DFT results

- Fe3Pt2Ni5 (C2/m): PET-OMat-S (machine-learned potential) (remark: without LO-TO splitting) highest phonon wavenumber at q = 0 (without LO–TO splitting) 279 1/cm
- AsAl2BN4 (Pm), -0.75% biaxial strain in the (001) plane: GGA-PBE maximum distance from N to its first-shell neighbors 2.078 Å, lattice strain perpendicular to the (001) planes 0.495 %
- GeZr2O6 (C2): GGA-PBE lowest zone-center optical phonon frequency (negative if imaginary) 67.85 1/cm, direction-averaged optical dielectric constant 2.843, orientationally averaged refractive index in the long-wavelength limit 1.686
- LiTaO3 (Amm2): r2SCAN meta-GGA formation enthalpy -2.83 eV atom⁻¹; vs measured: LiTaO3 (rhombohedral, R3c): formation enthalpy -1416 kJ/mol (powder, 298 K, oxide melt solution calorimetry with thermochemical cycle)
- CuSnO2 (P4mm): PBE+D3(BJ) density of states within about 0.2 eV of the Fermi energy 0.438 states/eV per atom, mean carrier speed at the Fermi energy 3.263 10⁵ m/s
- SiAsCl (Ima2): PBE+D2 hole effective mass (harmonic mean over directions) 1.557 m₀
- Pb3Ge3Si4 (Imm2): GGA-PBE formation enthalpy 0.27 eV atom⁻¹
- Tl2ClBr (P4mm), on the lattice of Cs2ClBr: GGA-PBE computed band gap E_g 2.44 eV
- SnPtSe4, free-standing 2D crystal: GGA-PBEsol computed band gap E_g 0.79 eV
- In2Ga4ScAlSe12 (P1): GGA-PBEsol lattice constant a 7.787 Å, lattice parameter b 8.464 Å, unit-cell parameter c 8.491 Å, mass density 5.395 g/cc, average nearest-neighbor distance 2.499 Å, minimum first-shell distance around Ga 2.424 Å
- LaTiO2Te (P4/mmm): LAK computed band gap E_g 0.00 eV
- W2Mo2S7Se, free-standing 2D crystal: HSE06 hybrid DFT (remark: doubtful) CBM depth below vacuum 3.84 eV